Computed values

1. CsCl-type RhY: PET-OMAD-S (machine-learned potential) mean atomic volume 19.3 Å³/atom [measured: volume = 19.77 Å³/atom (diffraction)]
2. breithauptite (NiSb) (P63/mmc), at 10 GPa: PBEsol bulk resistivity at room temperature 6.8 μΩ-cm
3. Sc-Fe compound Sc2Fe (I4/mcm, no. 140): LDA density of states within about 0.2 eV of the Fermi energy 0.981 states/eV per atom
4. ordered K0.25Na0.75H (Pm-3m, no. 221): PBEsol crystallographic density Dx 1.440 g/cm^3, mean nearest-neighbor separation 2.528 Å, unit-cell edge length a 5.056 Å, Na–neighbour distance averaged over the 6 closest atoms 2.528 Å, K–neighbour distance averaged over the 6 closest atoms 2.528 Å
5. beta-cristobalite SiO2 (I-42d, no. 122), at 8 GPa: LDA electron effective mass 0.73 m₀ [measured: SiO2 (amorphous): electron mass = 0.5 m_e (film, tunnelling effective mass, thermally grown thin oxide, Fowler-Nordheim tunnelling)]
6. gallium aluminum arsenide (Ga2AlAs3) (I-4m2, no. 119): PET-OMat-S (machine-learned potential) lowest zone-center optical phonon frequency (negative if imaginary) 72.13 1/cm, lattice thermal conductivity (κxx + κyy + κzz)/3 at 300 K 27.11 W m-1 K-1, κL perpendicular to c at 300 K 29.35 W m-1 K-1, average lattice thermal conductivity of the isotopically pure crystal at 300 K 27.50 W m-1 K-1
7. CoAgAl3 (P3m1): MACE-MPA-0 (machine-learned potential) mean atomic volume 15.5 Å³/atom
8. Os (P6_3/mmc, no. 194): PBEsol mean atomic volume 13.9 Å³/atom [measured: volume = 13.99 Å³/atom (diffraction)]
9. beryllium zinc sulfide (BeZnS2) (P6_3mc, no. 186): PBEsol n_avg (long-wavelength limit, mean over directions) 2.386, optical anisotropy Δn (ne − no) 0.057
10. lithium thallium germanide (LiTlGe) (F-43m, no. 216): SCAN mean atomic volume 21.8 Å³/atom
11. half-Heusler TiPtGe (F-43m, no. 216): LDA hole effective mass (harmonic mean over directions) 0.658 m₀
12. ZnSe (F-43m), on the lattice of ZnS: PBEsol mean nearest-neighbor separation 2.317 Å, average Se-site bond length (4 nearest neighbors) 2.317 Å
13. Ti2HfC2N (I4mm), on the lattice of Ti2VC2N: PBEsol bulk resistivity at room temperature 12.0 μΩ-cm
14. B1 MgO, at 1.5 GPa: PBEsol incompressibility 164 GPa [measured: MgO (periclase, Fm-3m) at ambient pressure: bulk modulus = 163 GPa (adiabatic)]
15. Ru-Rh-Ni compound Ru2RhNi (P3m1, no. 156): PBE calculated bandgap 0.00 eV
16. lithium zinc germanide (LiZnGe) (P6_3mc, no. 186): LDA density of states within about 0.2 eV of the Fermi energy 0.309 states/eV per atom
17. chalcopyrite AgInS2 (I-42d, no. 122): r²SCAN formation energy -0.59 eV atom⁻¹
18. rock-salt BaS, at 1.5 GPa: HSE06@PBE calculated bandgap 2.97 eV [measured: BaS (NaCl structure, Fm-3m) at ambient pressure: band gap = 3.81 eV (2 K, indirect, X-Gamma)]
19. zinc-blende BP, +1.5% uniaxial strain along [111], other dimensions held: PBE+D3(BJ) energy difference ΔE with respect to the unstrained lattice 3.288 meV/atom, σ_uniaxial (tensile > 0) 6.203 GPa
20. AlIn2P2As (I-4m2): PBE mean atomic volume 25.3 Å³/atom
21. Zn2SSe (P-4m2), -3% biaxial strain in the (001) plane, other dimensions held: LDA energy difference ΔE with respect to the unstrained lattice 21.59 meV/atom, average in-plane stress (tensile positive) -5.896 GPa
22. scandium gallium aluminum nitride (ScGaAl2N4) (R3m, no. 160): PET-MAD-S 1.6 (machine-learned potential) polycrystalline shear modulus in the Voigt-Reuss-Hill approximation 159.2 GPa, modulus of elasticity (Hill average) 390.6 GPa, elastic stiffness coefficient c11 500.9 GPa, elastic stiffness coefficient c12 139.3 GPa, elastic stiffness coefficient c13 75.78 GPa, elastic stiffness coefficient c33 562.7 GPa
23. rock-salt LaS (Fm-3m, no. 225), at 1 GPa: PBE+D3 density of states within about 0.2 eV of the Fermi energy 0.550 states/eV per atom, Fermi-surface average of vF 7.185 10⁵ m/s, directionally averaged bare plasma frequency 5.864 eV, ρ × λ (directional average) 10.97 10⁻¹⁶ Ω m²
24. ordered Ga0.5In0.5Sb (C222, no. 21): SevenNet-l3i5 (machine-learned potential) mean atomic volume 26.2 Å³/atom
25. B2NP (Amm2, no. 38), -4.5% uniaxial strain along [100]: GFN1-xTB (tight binding) energy difference ΔE with respect to the unstrained lattice 31.57 meV/atom, σ_uniaxial (tensile > 0) -21.86 GPa
26. NaPCO (R3m, no. 160): PBEsol ε(0) 9.7
27. B2 RuAl (Pm-3m): r²SCAN dimensionless electron–phonon coupling λel-ph 0.389, average distance an electron travels between collisions at 300 K 8.762 nm
28. strontium magnesium arsenide (SrMg2As2) (P-3m1, no. 164), on the lattice of SrMg2Sb2: r2SCAN0 calculated bandgap 2.47 eV
29. Ni-Cu-In compound Ni3CuIn2 (P-6m2, no. 187), on the lattice of Ni3AgIn2: r²SCAN product of resistivity and electron mean free path along the c direction 10.90 10⁻¹⁶ Ω m²
30. delafossite AgInO2, +2.4% biaxial strain in the (0001) plane: GLLB-SC (remark: doubtful) hole effective mass (harmonic mean over directions) 1.579 m₀
31. Ti-Cu-Al compound TiCuAl2 (P-6m2, no. 187): WC calculated bandgap 0.00 eV
32. TiCl2 (Fm-3m): LDA net magnetic moment μ 0.67 μB/atom